- Ta3Cd2C2 [R-3m, no. 166]: DFT (r2SCAN) formation energy from the elements -0.4 eV/atom
- Ca5Sn2As6 [Pbam], temperature: 300: DFT (r2SCAN) c-axis lattice thermal conductivity at 300 K from the Boltzmann transport equation with r2SCAN 2.04 W/(m K)
- TlTc2O8 [P-1, no. 2]: G0W0 with the Bethe-Salpeter equation (from r²SCAN) (remark: estimated for the indirect exciton, with the direct one at 3.04 eV) computed G0W0+BSE optical gap 2.89 eV
- Ag3Sn2Si3P6 [I-43m], (110) surface: r²SCAN+rVV10 surface energy σ 1.1 J/m2
- RhTaO4 [I4_1md, no. 109]: hybrid DFT (HSE06) computed VBM–CBM gap 2.7 eV
- Ba2Ag2Te3 [C2/m, no. 12]: DFT (r2SCAN) net magnetization 0.0 Bohr magnetons per atom
- Pt8Ge5As3Se8 [P1]: DFT (r2SCAN) mean atomic volume 19 Å3/atom
- delafossite CuAlO2 [R-3m]: r²SCAN+U mean atomic volume 10 Å3/atom [expt.: volume 10.04 Å³/atom (diffraction)]
- ZnGa2SiN4 [Pmn2_1, no. 31]: r²SCAN, without spin-orbit coupling, averaged at 300 K, over all directions mean hole effective mass m_h* 1.39 m₀
- Bi3B4Br5 [R3], (4-1-32) surface: r²SCAN+rVV10 (remark: perhaps lowered by a distortion) surface energy σ 0.3 J/m2
- Sr7Ag7CuHg(AsO4)8 [P1, no. 1]: r²SCANh formation energy from the elements -1.7 eV/atom
- cubic GaAs: r²SCANh net magnetization 0.0 Bohr magnetons per atom
- TlScHf2N2 [P63/mmc], (10-11) surface: DFT (LDA) surface energy σ 1.8 J/m2
- Tl2SiF6 [P-3m1, no. 164]: DFT (r2SCAN) formation energy from the elements -2.9 eV/atom
- Lu3CuSiS7 [P63]: DFT (r2SCAN) crystallographic density D_x 5.99 g/cm^3, decomposition energy (negative if stable) 18 meV per atom, cohesive energy per atom 5.17 eV/atom
- SrCa(SO4)2 [Amm2, no. 38]: hybrid DFT (HSE06) computed E_g (direct) 8.30 eV